DFT results

| Compound | Space group | Case | Theory | Remark | Result | observed |
|---|---|---|---|---|---|---|
| NiAu | P4/nmm | at 2 GPa | r²SCAN+rVV10 | - | atomic volume 13.7 A^3/atom | - |
| YAl₂ | P6₃/mmc | - | r2SCAN | doubtful: the average over energy may be far from the value at the Fermi level itself, and can even change the other way | DOS near EF (about ±0.4 eV) 0.528 states/eV per atom | - |
| B2 CoFe | - | +2.4% isotropic strain within the (110) plane | r2SCAN | - | atomic volume 11.8 A^3/atom | unstrained CoFe (Pm-3m): volume = 11.66 Å³/atom (diffraction) |
| Al4BAs3Sb2 | R3m | - | PET-OMat-S (machine-learned potential) | - | minimum optical phonon frequency ω_min at the Γ point (imaginary modes negative) 37.59 cm^-1 | - |
| Ga₄AlNSb₄ | R3m | - | TPSS | doubtful: it includes the strain energy of another functional's geometry | heat of formation 0.09 eV/atom | - |
| TaNb₂C₂ | Immm | fixed ZrNb₂C₂ cell | r2SCAN | - | DOS near EF (about ±0.2 eV) 0.451 states/eV per atom; ħω_p (directional average) 4.302 eV; direction-averaged resistivity scaling figure of merit (ρ0λ) 13.82 10⁻¹⁶ Ω m² | - |
| A-type Y₂O₃ | - | ε_[1-100] = +0.75%, uniaxial | PET-MAD-S 1.6 (machine-learned potential) | - | E_strained − E_unstrained 0.164 meV/atom; uniaxial tensile stress (negative in compression) 0.488 GPa | - |
| HfS₂ | R-3m | ε_[0001] = +0.5%, uniaxial | PBE0 | - | computed Eg (direct) 3.731 eV | - |
| Si₃CSn₂ | Imm2 | - | PBEsol | - | atomic volume 20.4 A^3/atom | - |
| HfS | P6₃mc | - | HSE06 | doubtful | computed Eg (direct) 0.415 eV | - |
| Hg₂Cd₂Se₃Te | Pm | +1.5% isotropic strain within the (100) plane | SG4 | - | atomic volume 30.6 A^3/atom | - |
| CaIn₂O₄ | Fd-3m | - | PBEsol | - | relative permittivity εr (electronic contribution, averaged over directions) 4.074; orientationally averaged refractive index in the long-wavelength limit 2.018; extraordinary minus ordinary refractive index 0.000 | - |